Simulation summary

## monoclinic Th3B2C3 [P2/m, #10]
DFT-PBEsol results
magnetic moment: 0.00 μB per atom

## Ca2MnFeO5 [Pnma]
r²SCAN+U+rVV10 results
magnetic moment: 0.00 μB per atom

## orthorhombic K2SnBi [Pbcm, #57]
DFT (r2SCAN) results
magnetic moment: 0.00 μB per atom

## Fe(OH)3 [R3c]
r²SCAN+U results
magnetic moment: 0.00 μB per atom

## CdIr2O6 [P-31m]
DFT (r2SCAN) results
magnetic moment: 0.00 μB per atom

## cubic Rh2CoGa [Fm-3m, #225]
DFT-PBE results
magnetic moment: 0.74 μB per atom

## LiAcSiS4 [Ama2]
HSEsol results
magnetic moment: 0.00 μB per atom

## triclinic MoP2O7 [P-1, #2]
r²SCAN+U results
magnetic moment: 0.00 μB per atom

## CsReF6 [P-1]
r²SCAN+rVV10 results
remark: the magnetic order is undecided
magnetic moment: 0.25 μB per atom

## orthorhombic HfPdSb [Pnma, #62]
DFT (r2SCAN) results
magnetic moment: 0.00 μB per atom

## monoclinic Be10Mn3O16 [P2/m, #10]
r²SCAN+U results
magnetic moment: 0.00 μB per atom

## hexagonal TmMn6Sn6 [P6/mmm, #191]
DFT (r2SCAN) results
remark: 4f moments left out
magnetic moment: 0.00 μB per atom

## NOCl [Pnma]
HSE06+D3 results
magnetic moment: 0.00 μB per atom

## LiTaS2 [R3m]
DFT (r2SCAN) results
magnetic moment: 0.00 μB per atom

## ZrO2 [Fd-3m]
DFT-PBE results
magnetic moment: 0.00 μB per atom

## ZnMo2Re2S8 [Imm2]
DFT (r2SCAN) results
magnetic moment: 0.00 μB per atom

## cubic MnRh2P [Fm-3m, #225]
DFT (r2SCAN) results
remark: the magnetic order is undecided
magnetic moment: 1.48 μB per atom

## trigonal KSrBiF6 [P3, #143]
hybrid DFT (HSE06) results
magnetic moment: 0.00 μB per atom

## tetragonal Ca5Ir2Ge [I4/mcm, #140]
DFT (r2SCAN) results
magnetic moment: 0.02 μB per atom

## hexagonal Cs5Pb3F15 [P6_3mc, #186]
r²SCAN+rVV10 results
magnetic moment: 0.00 μB per atom

## CaSnO3 [R-3]
DFT (r2SCAN) results
magnetic moment: 0.00 μB per atom

## cubic LaCu3Rh4O12 [Im-3, #204]
DFT (r2SCAN) results
magnetic moment: 0.00 μB per atom

## DyAuGe [P63mc]
DFT (r2SCAN) results
remark: 4f moments left out
magnetic moment: 0.00 μB per atom

## hexagonal SmMn6Sn6 [P6/mmm, #191]
DFT (r2SCAN) results
remark: 4f moments left out; the magnetic order is undecided
magnetic moment: 1.63 μB per atom
measured: SmMn6Sn6 (Immm): saturation moment per atom 1 μB (2 K, magnetization isotherms)